compound & space group & functional & remark & result & experiment \\
\hline
MoTaN & P4/nmm & DFT-r2SCAN & metallic, and in good metals electrons carry most of the heat & electronic thermal conductivity by Wiedemann Franz at 300 K (PBEsol + spin-orbit coupling) 63 W/(m K); bulk over shear modulus 1.77; longitudinal sound speed 6.59 km/s; transverse sound speed 3.75 km/s; mean sound speed 4.16 km/s; Debye temperature 537 K; minimum lattice thermal conductivity 1.5 W/(m K) & - \\
Mo4TaHf & Cmmm & DFT-r2SCAN & metallic, and in good metals electrons carry most of the heat & electronic thermal conductivity by Wiedemann Franz at 300 K 120 W/(m K); bulk over shear modulus 2.10; longitudinal sound speed 5.44 km/s; transverse sound speed 2.94 km/s; mean sound speed 3.28 km/s; Debye temperature 381 K; minimum lattice thermal conductivity 0.96 W/(m K) & - \\
Ni2SrGe2 & I4/mmm & DFT-r2SCAN & metallic, and in good metals electrons carry most of the heat & electronic thermal conductivity by Wiedemann Franz at 300 K 19 W/(m K); bulk over shear modulus 1.82; longitudinal sound speed 4.35 km/s; transverse sound speed 2.45 km/s; mean sound speed 2.72 km/s; Debye temperature 310 K; minimum lattice thermal conductivity 0.75 W/(m K) & Debye temperature 287 K (ThCr2Si2-type body-centered tetragonal, ceramic, calorimetric, thermal relaxation calorimetry) \\
Ti3Rh2In3 & P-62m & DFT-r2SCAN & metallic, and in good metals electrons carry most of the heat & electronic thermal conductivity by Wiedemann Franz at 300 K 13 W/(m K); bulk over shear modulus 2.16; longitudinal sound speed 5.18 km/s; transverse sound speed 2.77 km/s; mean sound speed 3.09 km/s; Debye temperature 354 K; minimum lattice thermal conductivity 0.88 W/(m K) & - \\
Al2Hf6N & Fm-3m & DFT-r2SCAN & metallic, and in good metals electrons carry most of the heat & electronic thermal conductivity by Wiedemann Franz at 300 K 3.2 W/(m K); bulk over shear modulus 2.79; longitudinal sound speed 4.24 km/s; transverse sound speed 2.09 km/s; mean sound speed 2.34 km/s; Debye temperature 263 K; minimum lattice thermal conductivity 0.67 W/(m K) & - \\
Pd5TiGe & P4/mmm & DFT-r2SCAN & metallic, and in good metals electrons carry most of the heat & electronic thermal conductivity by Wiedemann Franz at 300 K 31 W/(m K); bulk over shear modulus 2.47; longitudinal sound speed 5.23 km/s; transverse sound speed 2.68 km/s; mean sound speed 3.00 km/s; Debye temperature 359 K; minimum lattice thermal conductivity 0.95 W/(m K) & - \\
ZnIr2Y2 & Immm & DFT-r2SCAN & metallic, and in good metals electrons carry most of the heat & electronic thermal conductivity by Wiedemann Franz at 300 K 24 W/(m K); bulk over shear modulus 2.96; longitudinal sound speed 4.23 km/s; transverse sound speed 2.04 km/s; mean sound speed 2.29 km/s; Debye temperature 252 K; minimum lattice thermal conductivity 0.63 W/(m K) & - \\
In2Cu2PtPdZr2 & P-4m2 & DFT-r2SCAN & metallic, and in good metals electrons carry most of the heat & electronic thermal conductivity by Wiedemann Franz at 300 K 16 W/(m K); bulk over shear modulus 3.61; longitudinal sound speed 4.46 km/s; transverse sound speed 2.01 km/s; mean sound speed 2.26 km/s; Debye temperature 261 K; minimum lattice thermal conductivity 0.71 W/(m K) & - \\